Computed values

[r2SCAN meta-GGA] HfCu₂P₂ (space group P3̄m1) (remark: without LO-TO splitting): top optical phonon = 360 cm-1
[PET-OMat-S (machine-learned potential)] Sc4GaAlN6 (space group Amm2) (remark: without LO-TO splitting): top optical phonon = 625 cm-1
[DFT-LDA] Bi2STeBr2 (space group P3m1) (remark: without LO-TO splitting): top optical phonon = 246 cm-1
[DFT (PBEsol)] AlGa₂ScSb₄ (space group C2/m) (remark: without LO-TO splitting): top optical phonon = 222 cm-1
[MACE-MPA-0 (machine-learned potential)] Y₂SrP (space group R3̄m) (remark: without LO-TO splitting): top optical phonon = 304 cm-1
[HSE06 hybrid DFT] IrNaTe₂ (space group P6₃/mmc) (remark: without LO-TO splitting): top optical phonon = 191 cm-1
[r2SCAN meta-GGA] Zn₂Sn₂AsBiSb₂ (space group C2) (remark: without LO-TO splitting): top optical phonon = 225 cm-1
[HSE06 hybrid DFT] FeSi2 (space group P4/mmm), -1.6% biaxial strain in the (001) plane (remark: without LO-TO splitting): top optical phonon = 582 cm-1
[HSE06 hybrid DFT] BaFeCoP2 (space group I-4m2) (remark: without LO-TO splitting): top optical phonon = 421 cm-1
[HSE06 hybrid DFT] CaF2 (space group Pnma) (remark: without LO-TO splitting): top optical phonon = 420 cm-1; vs measured: CaF2 (fluorite, Fm-3m): highest zone-centre phonon 320 cm⁻¹ (Raman spectroscopy)
[r2SCAN+rVV10] Cd₃NCl₂I (space group Pm) (remark: without LO-TO splitting): top optical phonon = 536 cm-1
[DFT (PBEsol)] HfK₂TeO₆ (space group Fm3̄m), -2.4% axial strain in the [001] direction (remark: without LO-TO splitting): top optical phonon = 866 cm-1
[r2SCAN meta-GGA] RbTe (space group Pbam) (remark: without LO-TO splitting): top optical phonon = 165 cm-1
[r2SCAN meta-GGA] Rb₂H₂S (space group C2/c), with the lattice vectors of K₂H₂S (remark: without LO-TO splitting): top optical phonon = 4237 cm-1
[r2SCAN meta-GGA] MgCO3 (space group P321), -2% uniaxial strain along [0001] (remark: without LO-TO splitting): top optical phonon = 1474 cm-1; vs measured: unstrained MgCO3 (R-3c): highest zone-centre phonon 1446 cm⁻¹ (single crystal, Raman)
[r2SCAN meta-GGA] AlIrMnTa (space group F4̄3m), +1.5% axial strain in the [111] direction (remark: without LO-TO splitting): top optical phonon = 321 cm-1